Computed values

2H-CuInO2 (P63/mmc); hybrid DFT (HSE06); calculated band gap 1.70 eV
InAl3N4 (Pm); PBE0@PBE; calculated band gap 4.00 eV
GaCu2Zn (P4/mmm), on the lattice of NiCu2Zn; DFT (r2SCAN); calculated band gap 0.00 eV
In4Se3S (P3m1); HSE06@PBE; calculated band gap 1.08 eV
InOF (indium oxide fluoride) (Fddd, #70), (010)-plane biaxial strain: -0.75%; HSE06@PBE; calculated band gap 2.94 eV
MnAlF5 (Cmcm, #63), ferromagnetically ordered; DFT (PBEsol); calculated band gap 2.37 eV
SnSiO4 (P2); DFT (PBEsol); calculated band gap 2.65 eV
CaCoNiSb2 (I-4m2, #119); DFT (r2SCAN); calculated band gap 0.00 eV
WO2Cl2 (tungstyl chloride) (Pmc2_1, #26), uniaxial strain ∥ [100]: -3%, transverse dimensions constant; PBE0@PBE; calculated band gap 3.94 eV; vs measured: unstrained WO2Cl2 (Cc): band gap = 2.8 eV (UV-vis diffuse reflectance)
In5GaSe6, 2D sheet, isotropic in-plane strain of +3%; hybrid DFT (HSE06); calculated band gap 1.96 eV
TiPb2S6 (P-3m1), +1.5% biaxial strain in the (0001) plane; PBE0 (remark: doubtful: the step to a band edge, which was taken from another method's bands, may not hold here); calculated band gap 1.26 eV
nevskite (bismuth monoselenide), (0001)-plane biaxial strain: -0.8%; DFT-LDA; calculated band gap 0.00 eV
Mg6S3Te2Se (P31m, #157); HSEsol; calculated band gap 2.71 eV
Nb2TiVO8 (Cm, #8); DFT (PBEsol); calculated band gap 0.00 eV
Na2TaNbO6 (Pmm2, #25); DFT (PBEsol); calculated band gap 2.08 eV
CdS (cadmium monosulfide) (P6_3mc, #186); B3LYP; calculated band gap 2.47 eV; vs measured: CdS (β): band gap = 2.5 eV (single crystal)
SnGe2Si3N8 (C2/m, #12), uniaxial strain ∥ [100]: +3.6%, transverse dimensions constant; HSE06@PBE; calculated band gap 2.18 eV
Sr2GaNbO6 (P4/mmm, #123), [100]–[001] shear strain: +3.6%; HSE06@PBE; calculated band gap 2.84 eV; vs measured: unstrained Sr2GaNbO6 (I4/m): band gap = 3.8 eV (powder, diffuse reflectance)
ordered Sn0.125Si0.875 (P3m1, #156), (0001)-plane biaxial strain: +2%; DFT (r2SCAN) (remark: doubtful: the gap is so narrow that the bands may be crossed or inverted); calculated band gap 0.14 eV
CaMgAsI (Pmm2, #25); DFT (PBE); calculated band gap 1.06 eV
LiCoO2 (lithium cobalt dioxide) (P6_3mc, #186); DFT (r2SCAN); calculated band gap 1.80 eV
HfZrTi2O8 (P422, #89); DFT (r2SCAN); calculated band gap 3.38 eV
ZrPt3Si3Ge (Pm, #6), (001)-plane biaxial strain: +2%; DFT (PBEsol); calculated band gap 0.00 eV
Ag11CuSn4 (Fmm2, #42), (010)-plane biaxial strain: -3%; DFT (r2SCAN); calculated band gap 0.00 eV